Simulation summary

crystal, symmetry, case, theory, calculated band gap [eV], lab value
PtRb2C2, "P-3m1, #164", -, HSE06@PBE, 1.85, -
PtHfS4, "P2/m, #10", -, HSE06@PBE, 1.43, -
YLaAl2O6, P-3m1, -, HSE06@PBE, 5.03, -
ordered RbCl0.5Br0.5, "P4/mmm, #123", +3% biaxial (001) strain at constant perpendicular cell length, GW (G0W0 from PBE), 6.34, -
Al2Zn2O5, "P63/mmc, #194", under 4 GPa pressure, HSE, 3.97, -
ordered Co2Si0.25Ge0.75, "Imm2, #44", under 16 GPa pressure, GGA-PBEsol, 0.00, -
α-SnPbF4, "P4/nmm, #129", -, r²SCAN, 3.70, "SnPbF4 (fluorite, Fm-3m): band gap 3.5 eV (quenched to room temperature)"
PdCoSi4, "P4/mmm, #123", -, revTPSS, 0.00, -
Ga4Al4NP7, Cm, +2.4% shear strain between [001] and [010], LDA, 0.18, -
W2SSeTe2, "P3m1, #156", -, GLLB-SC, 0.78, -
GaInAl2Se6, "R3, #146", -, LDA, 0.23, -
pyrite-type SnO2, -, under 8 GPa pressure, TPSS, 1.03, SnO2 (P42/mnm): band gap 3.5 eV (n-type electrode)
ordered Hf0.5Zr0.5O2, "P-4m2, #115", under 20 GPa pressure, GW (G0W0 from LDA), 6.03, -
GeSc2TiO6, "R3, #146", -, GGA-PBE, 1.69, -
shandite In2Co3S2, -, shear strain of +2.25% between the [0001] and [11-20] directions, rSCAN, 0.00, "unstrained In2Co3S2 (R-3m): band gap 0 eV (a metal, no gap)"
ordered GaP0.5Sb0.5, "P3m1, #156", "biaxial ε∥ = +1%, (0001) plane", GGA-PBE, 0.00, -
PtPdGe2, "Pmc21, #26", -, GGA-PBEsol, 0.00, -
ordered Mg0.5Zn0.5Se, "P3m1, #156", -, HSE06@PBE, 2.64, -
ScCl3, "R-3, #148", "biaxial ε∥ = +4.5%, (0001) plane", HSE06+D3(BJ), 5.14, -
ordered Ga0.5Al0.5Sb, "R3m, #160", -, HSE06@PBE, 0.63, -
rutile FeF2, "P42/mnm, #136", +2% uniaxial strain parallel to [100], GGA-PBE, 0.36, -
ordered Cd0.5Zn0.5S, "P3m1, #156", "biaxial ε∥ = -3%, (11-20) plane", PBE+U, 1.53, -
BiSbSe2Te, -, sheet, GGA-PBEsol, 0.83, -
CuLiCl2, "P4/mmm, #123", -, GGA-PBE, 0.46, -